In2CuSrGe (#107) (on the lattice of SrAuIn2Ge) was studied in r²SCAN+SOC, where its density of states within about 0.2 eV of the Fermi energy equals 0.223 states/eV per atom.
YSi2 (#191) was studied in PBEsol+U, where its density of states within about 0.2 eV of the Fermi energy equals 0.619 states/eV per atom and its mean Fermi velocity ⟨v_F⟩ equals 6.531 10⁵ m/s.
Within WC, Pt2BaB2C (#139) is found to have a density of states within about 0.2 eV of the Fermi energy of 0.163 states/eV per atom.
Within PBEsol+SOC, AlRu3 (#225) (on the lattice of Fe3Al) is found to have a density of states within about 0.2 eV of the Fermi energy of 1.031 states/eV per atom.
NiZr3O (#63) (+1% biaxial strain in the (001) plane) was studied in r2SCAN meta-GGA, where its density of states within about 0.2 eV of the Fermi energy equals 0.682 states/eV per atom, its strain energy equals 3.038 meV per atom and its half-trace of the in-plane stress tensor (compression negative) equals 3.006 GPa.
PdNi5 (P-6m2) was studied in DFT-LDA, where its density of states within about 0.2 eV of the Fermi energy equals 1.982 states/eV per atom, its spin polarization near E_F equals -80.50 % and its largest atomic spin magnetic moment equals 0.643 μB.
PbCdCu2Te4 (#121) was studied in vdW-DF3-opt1, where its density of states within about 0.2 eV of the Fermi energy equals 0.280 states/eV per atom.
Mg2ScPb (P4/mmm) (on the lattice of Mg2ScSn) was studied in DFT-LDA, where its density of states within about 0.2 eV of the Fermi energy equals 0.405 states/eV per atom and its mean Fermi velocity ⟨v_F⟩ equals 6.010 10⁵ m/s.
Co2Ti2Dy (#139) (-0.75% uniaxial strain along [100]) was studied in DFT (PBEsol), where its density of states within about 0.2 eV of the Fermi energy equals 2.398 states/eV per atom, its spin polarization near E_F equals -63.52 %, its largest atomic spin magnetic moment equals 4.781 μB, its strain energy equals 0.394 meV per atom and its uniaxial stress (tension positive) equals -1.047 GPa.
Within DFT (PBEsol), CoCuAl (I4mm) (-3.6% uniaxial strain along [110], other dimensions held) is found to have a density of states within about 0.2 eV of the Fermi energy of 0.498 states/eV per atom, a mean Fermi velocity ⟨v_F⟩ of 3.772 10⁵ m/s, a polarization-averaged intraband plasma energy of 4.546 eV, a ρ × λ (directional average) of 11.35 10⁻¹⁶ Ω m², a strain energy of 16.13 meV per atom and a uniaxial stress (tension positive) of -12.97 GPa.
Al3Ir5 (#65) (on the lattice of Pt5Al3) was studied in HSE06 hybrid DFT, where its density of states within about 0.2 eV of the Fermi energy equals 0.578 states/eV per atom.
Within r2SCAN meta-GGA, V2NbTiN4 (#156) is found to have a density of states within about 0.2 eV of the Fermi energy of 0.460 states/eV per atom.
Within r²SCAN+SOC, D022 Pd3Nb (-1% biaxial strain in the (110) plane) is found to have a density of states within about 0.2 eV of the Fermi energy of 0.447 states/eV per atom, a mean Fermi velocity ⟨v_F⟩ of 4.757 10⁵ m/s, a strain energy of 3.680 meV per atom and a half-trace of the in-plane stress tensor (compression negative) of -3.928 GPa.
Within r²SCAN+D4, GaAuSSe (#160) is found to have a density of states within about 0.2 eV of the Fermi energy of 0.444 states/eV per atom.
KSr4 (R-3m) was studied in r2SCAN meta-GGA, where its density of states within about 0.2 eV of the Fermi energy equals 1.214 states/eV per atom, its polarization-averaged intraband plasma energy equals 2.924 eV, its Drude ħω_p (ab-plane component) equals 2.933 eV, its intraband plasma frequency ω_p (E ∥ c) equals 2.905 eV, its ρ × λ (directional average) equals 28.89 10⁻¹⁶ Ω m² and its (ρλ)_ab equals 27.77 10⁻¹⁶ Ω m².
Ni7Au (#225) was studied in HSE06 hybrid DFT, where its density of states within about 0.2 eV of the Fermi energy equals 0.213 states/eV per atom, its spin polarization near E_F equals 16.27 % and its largest atomic spin magnetic moment equals 1.188 μB.
Within r2SCAN meta-GGA, Pt3Ir (#47) is found to have a density of states within about 0.2 eV of the Fermi energy of 1.495 states/eV per atom, a mean Fermi velocity ⟨v_F⟩ of 3.163 10⁵ m/s, a G_H of 93.10 GPa, a Hill Young's modulus E_H of 252.9 GPa, a Hill-averaged Poisson ratio of 0.358 and an isotropic aggregate V_P of 4.435 km s⁻¹.
Within optB88-vdW, Al3NiSc3Si2 (#189) is found to have a density of states within about 0.2 eV of the Fermi energy of 0.468 states/eV per atom.
Within HSE06 hybrid DFT, CuAg (#194) (on the lattice of SnCu) is found to have a density of states within about 0.2 eV of the Fermi energy of 0.240 states/eV per atom and a mean Fermi velocity ⟨v_F⟩ of 9.777 10⁵ m/s.
Within HSE06 hybrid DFT, InVTiC (#186) is found to have a density of states within about 0.2 eV of the Fermi energy of 0.327 states/eV per atom.
Ti3Cu4 (I4/mmm) was studied in GAM, where its density of states within about 0.2 eV of the Fermi energy equals 0.569 states/eV per atom, its spin polarization near E_F equals -4.27 % and its largest atomic spin magnetic moment equals 0.320 μB. Experiment gives it an ordered moment of 0.17 μB (single crystal, for Ti, 5 K, single-crystal neutron diffraction).
Ga5MoSc2 (#107) was studied in DFT (PBEsol), where its density of states within about 0.2 eV of the Fermi energy equals 0.427 states/eV per atom, its G_H equals 43.96 GPa, its Hill Young's modulus E_H equals 116.7 GPa, its elastic stiffness constant C11 equals 143.5 GPa, its elastic stiffness constant C12 equals 108.7 GPa and its elastic stiffness constant C13 equals 79.98 GPa.
InNiRhSc (#216) was studied in WC, where its density of states within about 0.2 eV of the Fermi energy equals 0.767 states/eV per atom and its mean Fermi velocity ⟨v_F⟩ equals 4.074 10⁵ m/s.
Within HSE06 hybrid DFT, CoRuMo6 (#200) (on the lattice of V6RuCo) (remark: doubtful) is found to have a density of states within about 0.2 eV of the Fermi energy of 0.805 states/eV per atom.